DFT results

Q: What does DFT (PBEsol) give for Fe<sub>4</sub>Co [#87]?
A: The DOS near E<sub>F</sub> (about ±0.4 eV) is 0.665 states/eV per atom, the spin polarisation near the Fermi level is -8.06 % and the largest local spin magnetic moment μ<sub>spin</sub> is 2.526 Bohr magnetons.

Q: What does MACE-MPA-0 (machine-learned potential) give for SnGe [F-43m]?
A: The V/N is 28 Å³/atom.

Task: estimate the DFT (r2SCAN) result for the point defect V<sub>O</sub><sup>0</sup> (site 2 of 3) in yavapaiite-type BaSnP<sub>2</sub>O<sub>8</sub> (36-atom supercell).
Answer: mean outward NN displacement Δr around the defect -0.259 Å and largest host-atom relaxation distance 0.311 Å

Q: What does DFT (PBEsol) give for a neutral Ta vacancy in BaSrTa2O6 [P4/mmm] (30-atom cell)?
A: The DOS near E<sub>F</sub> (about ±0.4 eV) is 0.108 states/eV per atom.

Task: estimate the SevenNet-0 (machine-learned potential) result for cubic Cs2F6InSc [Fm-3m, cubic].
Answer: bulk modulus B<sub>0</sub> 36 GPa

Task: estimate the DFT-LDA result for a nanosheet of nickel selenide [#129] (layer count 3).
Answer: DOS near E<sub>F</sub> (about ±0.2 eV) 1.274 states/eV per atom

Experiment gives Ag (fcc, Fm-3m) a vacancy formation energy of 1.08 eV.
Task: estimate the DFT (PBEsol) result for the point defect V<sub>Ag</sub><sup>0</sup> in fcc silver (27-atom supercell, referenced to the pure elements) (remark: doubtful).
Answer: formation energy E<sub>f</sub> 0.9 eV

Q: What does DFT (PBEsol) give for the point defect V<sub>In</sub><sup>0</sup> (site 1 of 2) in In<sub>2</sub>GaSb<sub>3</sub> [#156] (24-atom supercell, referenced to the pure elements)?
A: The formation energy E<sub>f</sub> is 2.1 eV.

Task: estimate the MACE-MPA-0 (machine-learned potential) result for ordered Ge<sub>1.5</sub>Sn<sub>1.5</sub>N<sub>4</sub> [#6].
Answer: bulk modulus B<sub>0</sub> 146 GPa

Measurements on InN (P63mc) find a band gap of 0.7 eV (300 K, direct).
Q: What does hybrid DFT (HSE06) give for hexagonal indium nitride?
A: The calculated largest eigenvalue gap in the neighborhood of the Fermi level is 0.574 eV and the calculated ε(lowest unoccupied) − ε(highest occupied) is 0.574 eV.

Q: What does DFT (PBEsol) give for the (11-20) surface of ordered Mg<sub>0.5</sub>Zn<sub>0.5</sub>O [#160] (d<sub>slab</sub> = 9.7 Å)?
A: The electron affinity χ is 3.7 eV.

Task: estimate the DFT (PBEsol) result for CoAlO<sub>3</sub> [#148].
Answer: length of lattice vector a 4.786 Å, unit-cell parameter c 12.85 Å, ρ 5.233 g/cm3, mean nearest-neighbour distance 1.863 Å and minimum atomic pair distance r<sub>min</sub> 1.854 Å

Q: What does DFT (PBEsol) give for ordered PbS<sub>0.75</sub>Se<sub>0.25</sub> [#166]?
A: The length of lattice vector a is 4.205 Å and the unit-cell parameter c is 41.19 Å.

Measurements on bulk As2Se3 (phase not stated) find a smallest direct gap of 2.2 eV (single crystal, optical absorption and photoconduction).
Task: estimate the PBE+D3(BJ) result for a nanosheet of arsenic triselenide [#14] (1 layer thick).
Answer: calculated minimum direct energy gap 1.652 eV

Task: estimate the PBE+D3(BJ) result for Fe substituting for Ga (site 1 of 4) in delta-GaSe [P63mc] (12.5% Fe).
Answer: length of lattice vector a 3.810 Å, unit-cell parameter c 30.80 Å, average distance from the impurity site to the 4 nearest atoms 2.274 Å and volume change per atom -1.857 %

Task: estimate the hybrid DFT (HSE06) result for a nanosheet of MoSTe (remark: doubtful).
Answer: electron affinity χ 3.3 eV

Task: estimate the MACE-MPA-0 (machine-learned potential) result for silver copper sulfide [#63] (remark: doubtful: it relaxed to a cell whose proportions differ from the given one's by over 8%).
Answer: heat of formation -0.1 eV atom⁻¹

In experiments on WS2 (R3m), the optical gap is 1.95 eV (film, 1 layer, 295 K, micro-photoluminescence peak).
Task: estimate the DFT-LDA result for a nanosheet of 3R-tungsten disulfide [#160] (layer count 3).
Answer: calculated bandgap energy 1.2 eV

Task: estimate the PET-OMat-S+D3(BJ) (machine-learned potential) result for a nanosheet of ZrSn<sub>3</sub>S<sub>8</sub> [#10] (1 layer thick).
Answer: cleaving energy 0.3 J m⁻²

Task: estimate the DFT (r2SCAN) result for the (11-20) surface of B<sub>4</sub>N<sub>2</sub>PAs [#156] (d<sub>slab</sub> = 7.4 Å) (remark: doubtful: it includes the strain energy of another functional's geometry).
Answer: surface energy -0.5 J m⁻²

Task: estimate the WC result for the point defect N<sub>O</sub> (site 3 of 4) in HfSn<sub>3</sub>O<sub>8</sub> [#10] (dopant: N, 12.5%).
Answer: calculated largest eigenvalue gap in the neighborhood of the Fermi level 0.544 eV and calculated ε(lowest unoccupied) − ε(highest occupied) 0.544 eV

Measurements on bulk LiCl (rock salt, Fm-3m) find a band gap of 9.4 eV (mostly low-temperature values).
Task: estimate the PBE+D3(BJ) result for the (001) surface of rock-salt lithium chloride (d<sub>slab</sub> = 10.1 Å).
Answer: calculated minimum direct energy gap 6.550 eV

Q: What does MACE-MPA-0 (machine-learned potential) give for the (010) surface of InAlO3 [Cc] (12.1 Å film)?
A: The surface energy is 1.2 J m⁻².

Q: What does DFT-LDA give for the (11-20) surface of RbSbF6 [R-3] (15.5 Å film)?
A: The electron affinity χ is 5.0 eV.

Task: estimate the PET-MAD-S 1.6 (machine-learned potential) result for a nanosheet of Sn<sub>2</sub>GeTe<sub>6</sub>.
Answer: heat of formation 0.0 eV atom⁻¹

As measured, bulk MgO (magnesia, Fm-3m) has a band gap of 7.8 eV.
Q: What does PBE0@PBE give for the (110) surface of rock-salt magnesium oxide (d<sub>slab</sub> = 13.4 Å)?
A: The calculated bandgap energy is 4.5 eV.

Task: estimate the DFT (r2SCAN) result for a neutral Ga vacancy in CuAu-ordered Ga2AsSb [P-4m2] (32-atom cell).
Answer: mean outward NN displacement Δr around the defect -0.273 Å and largest host-atom relaxation distance 0.467 Å

Task: estimate the rVV10 result for the (110) surface of SnTiO4 [I41md] (7.1 Å film).
Answer: ionization potential (IP) 7.9 eV

Task: estimate the PBE+D3(BJ) result for ordered Sn<sub>0.5</sub>Ge<sub>0.5</sub>S<sub>2</sub> [#88].
Answer: ρ 3.716 g/cm3, mean nearest-neighbour distance 2.278 Å, length of lattice vector a 5.131 Å, unit-cell parameter c 21.70 Å, mean nearest-neighbour (NN) distance of germanium for a coordination number of 4 2.247 Å and mean nearest-neighbour (NN) distance of tin for a coordination number of 4 2.432 Å

Q: What does DFT (PBE) give for KMg2Zn2AsO3 [Amm2]?
A: The mean nearest-neighbour (NN) distance of magnesium for a coordination number of 2 is 1.931 Å.

Q: What does DFT (PBEsol) give for Mg2Zn3CdO6 [Cm] (remark: doubtful)?
A: The static dielectric constant is 9.

As measured, SnSe2 (P-3m1) has an electron affinity of 5.18 eV (n-type).
Q: What does PBE+D3(BJ) give for a sheet of 1T-SnSe2 [P-3m1] (1 layer)?
A: The electron affinity χ is 5.2 eV.